Simulation summary

B2Br3I3 (Pm) was studied in DD-RSH-CAM, where its calculated band gap equals 5.65 eV.
L10 PtFe (P4/mmm) (-0.8% biaxial strain in the (001) plane) was studied in optB88-vdW (remark: not the ground state), where its net magnetization equals 0.00 μ_B/atom. When unstrained PtFe (P4/mmm) is measured, the net moment is 1.7 μB/atom.
Within PBEsol+D3, N (Cmcm) is found to have a calculated band gap of 7.18 eV. Experimentally, N2 (Pa-3) has an optical gap of 8.5 eV (film, 6 K, VUV absorption).
vacancy-ordered double perovskite Rb2SnCl6 was studied in PET-OMat-S (machine-learned potential), where its G_VRH equals 5.20 GPa, its isotropic Young's modulus in the Voigt–Reuss–Hill (VRH) scheme equals 13.26 GPa, its stiffness matrix element C11 equals 15.12 GPa, its stiffness matrix element C12 equals 7.10 GPa, its stiffness matrix element C44 equals 6.20 GPa and its Poisson's ratio from the Hill-averaged bulk and shear moduli equals 0.274.
TiTaNi2Al4 (Pmm2) was studied in HSE06 hybrid DFT, where its DOS near E_F (about ±0.2 eV) equals 0.364 states/eV per atom.
Within BEEF-vdW, Hf2S2SeTe (P21/m) (at the lattice parameters of Pt2S2SeTe) is found to have a R at 589 nm of 41.32 %, a refractive index at 589 nm of 3.642, a 589 nm extinction coefficient of 1.810, a refractive index at 193 nm of 1.976 and a 193 nm extinction coefficient of 2.156.
Within PET-OMAD-S+D3(BJ) (machine-learned potential), Y5Sc3Bi6As2 (R-3m) is found to have a G_VRH of 40.82 GPa, an isotropic Young's modulus in the Voigt–Reuss–Hill (VRH) scheme of 103.1 GPa, a stiffness matrix element C11 of 124.2 GPa, a stiffness matrix element C12 of 37.36 GPa, a stiffness matrix element C13 of 56.07 GPa and a stiffness matrix element C33 of 105.4 GPa.
Within DFT (PBEsol), Sc4MnPd2Zn (R-3m) is found to have an E_form of -0.49 eV per atom.